{"compound": "calcite-type CoCO3", "system": "spins antiparallel between neighbouring (10-10) planes", "method": "DFT-PBE", "largest spin moment on one atom [μB]": 2.591, "energy relative to the ferromagnetic start [meV per Co atom]": -13.49}
{"compound": "NiCo2S4", "space_group": "Fd-3m", "method": "DFT-r2SCAN", "volume [Å³/atom]": 14.4}
{"compound": "orthorhombic TaNb2CN2", "space_group": "Imm2, No. 44", "system": "(010) plane strained biaxially by -2%", "method": "DFT-PBE", "lattice constant a [Å]": 3.066, "lattice constant b [Å]": 4.446, "lattice constant c [Å]": 9.425, "density [g/cm³]": 10.52, "mean distance to the nearest neighbour [Å]": 2.170, "shortest distance from N to its first shell of neighbours [Å]": 2.193}
{"compound": "tetragonal ordered K0.5Cs0.5Cl0.5I0.5", "space_group": "P4/mmm, No. 123", "system": "P = 1 GPa", "method": "HSE06@PBE", "calculated band gap [eV]": 5.01}
{"compound": "TaWS2Se2", "system": "two-dimensional crystal, biaxially strained in plane by +1%", "method": "SevenNet-0 (machine-learned potential)", "energy relative to the unstrained cell [meV/atom]": 2.439, "mean in-plane stress, positive in tension [N/m]": 1.188}
{"compound": "PbSnO2", "system": "two-dimensional crystal, uniaxial Δa/a0 = -1.5%, with a the shortest lattice vector", "method": "MACE-MPA-0 (machine-learned potential)", "energy relative to the unstrained cell [meV/atom]": 0.029, "uniaxial stress, positive in tension [N/m]": -0.019}
{"compound": "InGaSb2N4", "space_group": "P3m1", "method": "PET-OMAD-S (machine-learned potential)", "lowest optical phonon at the zone centre (negative if imaginary) [cm⁻¹]": 25.47}
{"compound": "orthorhombic HfGe2NbO8", "space_group": "C222, No. 21", "system": "uniaxial [010] strain of +2.4%", "method": "DFT-PBE", "volume [Å³/atom]": 13.0}
{"compound": "A15 Ta3Sn", "system": "(001) plane strained biaxially by +2.4%", "method": "DFT (LDA)", "density of states within about 0.2 eV of the Fermi level [states/eV per atom]": 1.067}
{"compound": "GdAu3Ge", "space_group": "P4/nmm", "method": "PBE+U", "volume [Å³/atom]": 21.1}
{"compound": "tetragonal CrFeB2", "space_group": "I41md, No. 109", "system": "uniaxial [110] strain of +1%", "method": "DFT-PBE", "mean transverse strain [%]": -0.187}
{"compound": "monoclinic ZrO2", "space_group": "P21/c, No. 14", "lab value": "smallest direct gap 5.3 eV (monoclinic, electron energy loss spectroscopy)", "method": "HSE06@PBE", "calculated smallest direct gap [eV]": 5.638}
{"compound": "orthorhombic ordered In0.75Al0.25P", "space_group": "Pmm2, No. 25", "method": "DFT-PBEsol", "transverse speed of sound in a polycrystal [km/s]": 2.865, "elastic Debye temperature [K]": 329.8}
{"compound": "hcp Fe", "space_group": "P63/mmc, No. 194", "system": "(0001) plane strained biaxially by +0.5%", "method": "MEAM (force field)", "remark": "without LO-TO splitting", "highest zone-center phonon [cm-1]": 258}
{"compound": "IrCu2", "space_group": "I4/mmm", "system": "-1.5% biaxial strain in the (110) plane", "method": "AM05", "volume [Å³/atom]": 12.2}
{"compound": "h-BN", "lab value": "formation enthalpy -252.3 kJ/mol (hexagonal, 300 K)", "method": "rev-vdW-DF2", "formation energy [eV/atom]": -1.35}